First-principles data

We ran HSE on HfV2O7 [Pa-3] and found that its calculated direct gap E_g^dir is 4.28 eV, its mass per unit volume is 3.74 g/cm3 and its energy above the lowest-energy combination of other phases is -81 meV per atom. When Si5C5H2 [P3m1] is calculated with HSE, the calculated direct gap E_g^dir is 4.36 eV. We ran HSE on Ta2O5 [P63/mmc] and found that its calculated direct gap E_g^dir is 4.53 eV, its calculated band gap with SOC is 4.35 eV, its mass per unit volume is 7.33 g/cm3 and its energy above the lowest-energy combination of other phases is 30 meV per atom. When Ta2O5 (Amm2) is measured, the band gap is 4.0 eV (powder, diffuse reflectance). When Ta2O5 (phase not stated) is measured, the band gap is 4.2 eV (300 K) and the density is 8.2 g/cm³ (given as specific gravity). When AlCuP4 [P41] is calculated with HSE, the calculated direct gap E_g^dir is 1.80 eV. When GaO5SiV [Pnma] is calculated with HSE, the calculated direct gap E_g^dir is 3.40 eV, the mass per unit volume is 4.13 g/cm3 and the energy above the lowest-energy combination of other phases is 13 meV per atom. We ran HSE on CeLa2O10Ti2Y [Pm] and found that its calculated direct gap E_g^dir is 2.31 eV. When forsterite (Mg2SiO4) [Pnma] is calculated with HSE, the calculated direct gap E_g^dir is 6.73 eV. When Mg2SiO4 (Pnma) is measured, the optical gap is 7.5 eV (forsterite, single crystal, onset of absorption, possibly excitonic, band gap may be higher, optical transmission). We ran HSE on PbBi2S4 [R-3m] and found that its calculated direct gap E_g^dir is 1.34 eV. We ran HSE on Be2HN2O2Re [Pmn21] and found that its calculated direct gap E_g^dir is 2.93 eV. We ran HSE on InGaSe3 [P31c] and found that its calculated direct gap E_g^dir is 1.24 eV. We ran r2SCAN+U on Mn11O21Ta4 [P-3c1] and found that its calculated direct gap E_g^dir is 3.08 eV. When calcium sulfite (CaSO3) [P63] is calculated with HSE, the calculated direct gap E_g^dir is 4.12 eV.